First-principles data

Compound; Space group; Functional; Remark; Result; experimental value
MnSb₂Se₄; C2/m; HSE; -; "computed minimum direct band gap 1.51 eV; computed SOC-corrected band gap 1.29 eV"; band gap 0.31 eV (powder, infrared diffuse reflectance)
Ta₂S₃; P6₃22; HSE; -; computed minimum direct band gap 1.00 eV; -
C₁₀H₁₀Li₂O₈S₂; P2₁/c; HSE; -; "computed minimum direct band gap 3.80 eV; computed SOC-corrected band gap 3.80 eV"; -
CeLiCsBr₅; C2/c; HSE; -; computed minimum direct band gap 4.81 eV; -
UYPb₂S₆; R3; r2SCAN+rVV10; -; "computed minimum direct band gap 1.41 eV; computed SOC-corrected band gap 1.14 eV"; -
Ag₂MgSe₂O₆; C2/m; HSE; -; "computed minimum direct band gap 3.63 eV; computed SOC-corrected band gap 3.61 eV"; -
CaRuF5; C2/c; HSE; -; computed minimum direct band gap 2.69 eV; -
AuNa₂H₅; I4mm; HSE; -; "computed minimum direct band gap 2.75 eV; computed SOC-corrected band gap 1.72 eV; computed minimum vertical band gap in the presence of SOC 2.76 eV"; -
CuTm₂B₄O₁₀; P2₁/c; r²SCAN; 4f levels left out; computed minimum direct band gap 1.42 eV; -
In(NO₃)₃·5H₂O; C2/c; r2SCAN+rVV10; -; computed minimum direct band gap 4.24 eV; -
AgLuBaSe₃; Cmcm; HSE; -; "computed minimum direct band gap 2.38 eV; computed SOC-corrected band gap 1.96 eV"; -
Au₃Na₂RbAs₂; R3̄m; r2SCAN+rVV10; -; "computed minimum direct band gap 0.43 eV; computed SOC-corrected band gap 0.14 eV"; -
C7H8S; P21/c; r2SCAN+rVV10; -; computed minimum direct band gap 3.94 eV; -
Sr3LaAs3; P213; HSE; -; "computed minimum direct band gap 1.65 eV; computed SOC-corrected band gap 1.57 eV"; -
PuBiRb₂Se₄; P2/m; HSE; -; computed minimum direct band gap 1.96 eV; -
Cs3Ag3Ta2S8; C2; r2SCAN+rVV10; -; "computed minimum direct band gap 2.62 eV; computed SOC-corrected band gap 2.45 eV"; -